DFT results

AlB2-type YbB2 by r2SCAN -> volume 11.6 Å³ per atom [expt.: volume = 11.38 Å³/atom (diffraction)]